{"compound": "Cd1 Hg1 Te4 Zn2", "space_group": "P-4m2", "system": "substitutional antimony on the mercury site (SbHg), substituted fraction x = 1/4", "method": "r2SCAN", "lattice constant a [Å]": 4.475, "lattice constant c [Å]": 12.98, "mean distance from the doped site to its 4 nearest neighbours [Å]": 3.015, "change in volume per atom [%]": 2.103}
{"compound": "Ag2 Na2 Se4 Th1", "space_group": "C2/m", "method": "SevenNet-0 (machine-learned potential)", "formation energy [eV per atom]": -1.03}
{"compound": "Ag3 As1 Se4", "space_group": "P-43m", "method": "r2SCAN", "density of states within about 0.4 eV of the Fermi level [states/eV per atom]": 0.383}
{"compound": "Bi3 S6 Sc1", "space_group": "R-3", "method": "PBEsol", "elastic constant C13 [GPa]": 55.84, "elastic constant C33 [GPa]": 72.75, "elastic constant C44 [GPa]": 17.92, "Poisson's ratio (Hill average)": 0.383}
{"compound": "Ba3Lu4O9", "space_group": "R32", "method": "SevenNet-l3i5 (machine-learned potential)", "elastic constant C44 [GPa]": 43.08, "Poisson's ratio (Hill average)": 0.277, "longitudinal speed of sound in a polycrystal [km/s]": 4.784, "transverse speed of sound in a polycrystal [km/s]": 2.657, "elastic Debye temperature [K]": 346.7}
{"compound": "Cd3 Hg2 Se1 Te4", "space_group": "R3m", "system": "substitutional arsenic on the tellurium site (AsTe) (next to 1 Cd and 3 Hg), substituted fraction x = 1/16", "method": "r²SCAN+D4", "remark": "doubtful: the moment doesn't fit the electron count, so bands are partly filled on this k-mesh", "net spin moment of the cell [μB]": 0.555, "largest spin moment on one atom [μB]": 0.056}
{"compound": "Bi2 I2 S1 Se1", "system": "substitutional chlorine on the iodine site (ClI) (site 2 of 2) in a sheet, substituted fraction x = 1/12", "method": "r²SCAN+D3(BJ)", "remark": "doubtful", "ionization potential [eV]": 6.37}
{"compound": "Sb2Se2S", "space_group": "C2/m", "method": "r²SCAN+D3(BJ)", "lattice constant a [Å]": 6.889, "lattice constant b [Å]": 3.975, "lattice constant c [Å]": 9.774, "density [g/cm³]": 5.535, "mean distance to the nearest neighbour [Å]": 2.799, "mean distance from S to its 6 nearest neighbours [Å]": 2.888}
{"compound": "MgNb2C", "space_group": "Cm", "method": "HSE03", "calculated band gap [eV]": 0.00}
{"compound": "Mo4 S8 Se2 Ti1", "system": "neutral titanium on the molybdenum site (TiMo) (site 2 of 4) in a sheet, 30-atom cell, μ_i = μ_i(pure element)", "method": "r²SCAN+SOC", "remark": "doubtful: it includes the strain energy of another functional's geometry", "formation energy [eV]": -0.87}
{"compound": "Mo1 S1 Se1", "system": "substitutional chlorine on the sulfur site (ClS) in a sheet, substituted fraction x = 1/12", "method": "LDA", "remark": "doubtful", "work function [eV]": 4.58}
{"compound": "Cu1 Mg2 Ni1", "space_group": "Fm-3m", "method": "optPBE-vdW", "elastic constant C44 [GPa]": 61.66, "Poisson's ratio (Hill average)": 0.305}
{"compound": "Al1 Si1 Sr1 Zn2", "space_group": "I4mm", "method": "PET-MAD-S 1.6 (machine-learned potential)", "shear modulus (Hill average) [GPa]": 42.23, "Young's modulus (Hill average) [GPa]": 103.3, "elastic constant C11 [GPa]": 113.0, "elastic constant C12 [GPa]": 23.06, "elastic constant C13 [GPa]": 43.59, "elastic constant C33 [GPa]": 117.5}
{"compound": "Bi1 Cd1 Tl3", "space_group": "P2_1/m", "method": "HISS", "volume [Å³ per atom]": 29.2}
{"compound": "HfNbSn2S8", "space_group": "P3m1", "system": "V substituting for Sn (site 2 of 2), 1 in 6", "method": "rVV10", "remark": "doubtful", "spin polarisation near the Fermi level [%]": 4.12, "net spin moment of the cell [μB]": 1.881}
{"compound": "B1 C1 La6 Mg4", "space_group": "C2/m", "method": "SevenNet-0 (machine-learned potential)", "formation energy [eV per atom]": -0.06}
{"compound": "(100) O1 Sr1 Te1 Zn1 surface", "space_group": "Cmc2_1", "system": "film 4.2 angstroms in thickness", "method": "r2SCAN", "surface energy [J/m²]": 0.53}
{"compound": "La2Ni3Pd2Au2", "space_group": "Fmm2", "method": "r2SCAN", "volume [Å³ per atom]": 17.7}
{"compound": "Au3 Cu7", "space_group": "P-1", "system": "neutral copper-site vacancy (VCu) (site 4 of 4), 30-atom cell, Cu-rich growth conditions", "method": "r2SCAN", "formation energy [eV]": 0.70}
{"compound": "Ge1 O5 Sn1 Sr1", "space_group": "C2/c", "system": "substitutional antimony on the tin site (SbSn), substituted fraction x = 1/4", "method": "r²SCAN-L", "remark": "doubtful: it includes the strain energy of another functional's geometry", "substitution energy [eV]": 2.03}
{"compound": "Co2 Ge1 Mn1", "space_group": "Fm-3m", "method": "PBEsol+DMFT", "calculated band gap [eV]": 0.00, "experiment": "band gap 0 eV (L21 Heusler, metallic, no gap)"}
{"compound": "In1 Mg5", "space_group": "C2/m", "method": "PBEsol", "remark": "doubtful", "density of states within about 0.4 eV of the Fermi level [states/eV per atom]": 0.396}
{"compound": "(110) tetragonal rutile VO2 surface", "system": "film 12.8 angstroms in thickness", "method": "PBEsol", "net magnetic moment [μB per atom]": 0.33}
{"compound": "MnCo4Pd", "space_group": "P2/m", "method": "SevenNet-l3i5 (machine-learned potential)", "formation energy [eV per atom]": 0.09}